Computed values

CrTiN2 (P4/mmm, #123), -3% [001] uniaxial strain
functional: PBE
volume per atom: 9 Å3/atom

orthorhombic BaTiO3
functional: rigid-ion Morse (force field)
remark: doubtful
volume per atom: 13 Å3/atom
experiment: volume 12.85 Å³/atom (diffraction)